Sn3HfMg2I14 (space group P1, triclinic); HSE06; energy of formation -0.85 eV/atom
Cu9O2 (space group C2/m, monoclinic); SCAN; energy of formation -0.17 eV/atom
Nd2NiO4 (space group P42/ncm); r2SCAN+U; energy of formation -2.97 eV/atom
Mg3In2Cl8 (space group P-3m1); r2SCAN+rVV10; energy of formation -1.81 eV/atom
Sc6NiS6 (space group R-3, rhombohedral); r²SCAN; energy of formation -1.88 eV/atom
ScGeS3 (space group R-3, rhombohedral); r²SCAN; energy of formation -1.23 eV/atom
HgF2 (space group P63mc, hexagonal); r2SCAN+rVV10; energy of formation -1.62 eV/atom; vs experimental value: HgF2 (cubic, Fm-3m): formation enthalpy -422.6 kJ/mol (298 K)
Cu31NaO48 (space group R3, rhombohedral); r2SCAN+U; energy of formation -0.47 eV/atom
B7AsO12 (space group P21/c, monoclinic); r²SCAN; energy of formation -2.35 eV/atom
PbLu15W7TcO48 (space group P1); HSEsol; energy of formation -3.01 eV/atom
LaRhSi3 (space group I4mm); r²SCAN; energy of formation -0.86 eV/atom
PtGa (space group P4/mmm); r²SCAN; energy of formation -0.51 eV/atom; vs experimental value: PtGa (P213): formation enthalpy -114.6 kJ/mol (298 K, direct synthesis calorimetry)
PbO (space group Ibam); r2SCAN+rVV10; energy of formation -1.26 eV/atom; vs experimental value: PbO (β (yellow)): formation enthalpy -51.94 kcal/mol, or -1.126 eV/atom (298 K)
WNb2O8 (space group Pmmn, orthorhombic); r²SCAN; energy of formation -2.67 eV/atom
LiMnO4 (space group Cmcm); r2SCAN+rVV10; energy of formation -1.53 eV/atom
RbAgTe (space group P-1); r2SCAN+rVV10; energy of formation -0.71 eV/atom
Si39P2Se40S39 (space group P1); vdW-DF3-opt2; energy of formation -0.50 eV/atom
VInTe2O8 (space group P21/c, monoclinic); r2SCAN+rVV10; energy of formation -1.74 eV/atom
Bi10Pb13Te15 (space group C2/m, monoclinic); r2SCAN+rVV10; energy of formation -0.32 eV/atom
Cs3B4C32 (space group P2/m); r²SCAN; energy of formation -0.09 eV/atom
Cu2ZrGe2 (space group I4/mmm, tetragonal); r²SCAN; energy of formation -0.32 eV/atom
Bi3Ba3O8 (space group P-1, triclinic); r2SCAN+U; energy of formation -2.11 eV/atom
Zn5S3F4 (space group C2221, orthorhombic); r2SCAN+rVV10; energy of formation -1.75 eV/atom
Cr3Al7Te14 (space group P-3, trigonal); r2SCAN+U+rVV10; energy of formation -0.45 eV/atom